{"formula": "4H-Ge", "sg": "P63/mmc", "case": "+3% biaxial strain in the (0001) plane", "xc": "DFT (PBEsol)", "lattice parameter a [angstrom]": 4.122, "lattice parameter c [angstrom]": 12.99, "density [g/cm^3]": 5.050, "mean distance to the closest neighbouring atom [angstrom]": 2.470, "smallest first-neighbour distance of germanium [angstrom]": 2.456, "d_max from Ge to its first coordination shell [angstrom]": 2.503, "experiment": "unstrained Ge (4-layer polytype, P63/mmc): a = 3.99, c = 13.107 Å (powder X-ray diffraction refinement); unstrained Ge (diamond cubic, Fd-3m): density 5.323 g/cm³ (293 K)"}
{"formula": "In3AlGa2Se6", "case": "sheet", "xc": "DFT (PBEsol)", "lattice parameter a [angstrom]": 6.685, "mean distance to the closest neighbouring atom [angstrom]": 2.544, "distance between the outermost atomic planes [angstrom]": 5.106, "smallest first-neighbour distance of selenium [angstrom]": 2.467, "d_max from Se to its first coordination shell [angstrom]": 2.626}
{"formula": "VBGe2", "sg": "R3m", "xc": "PET-MAD-S 1.6 (machine-learned potential)", "lowest q = 0 optical phonon frequency ν_opt (minus sign if imaginary) [cm-1]": 40.32}
{"formula": "GeTiO4", "sg": "F-43m", "xc": "PET-OMat-S (machine-learned potential)", "atomic volume [Å3/atom]": 23.1}
{"formula": "AlBSb2", "sg": "R3m", "xc": "SCAN", "atomic volume [Å3/atom]": 23.7}
{"formula": "TiVGe4", "sg": "F222", "case": "-2.4% biaxial strain in the (001) plane", "xc": "DFT-LDA", "remark": "doubtful", "energy difference ΔE with respect to the unstrained lattice [meV atom⁻¹]": 13.52}
{"formula": "In2PAs", "sg": "P-4m2, no. 115", "case": "(001)-plane biaxial strain: -1.2%", "xc": "PET-MAD-S 1.6+D3(BJ) (machine-learned potential)", "lowest q = 0 optical phonon frequency ν_opt (minus sign if imaginary) [cm-1]": 58.01}
{"formula": "Co4InBi", "sg": "P-6m2", "xc": "MACE-MPA-0 (machine-learned potential)", "E_form [eV per atom]": 0.39}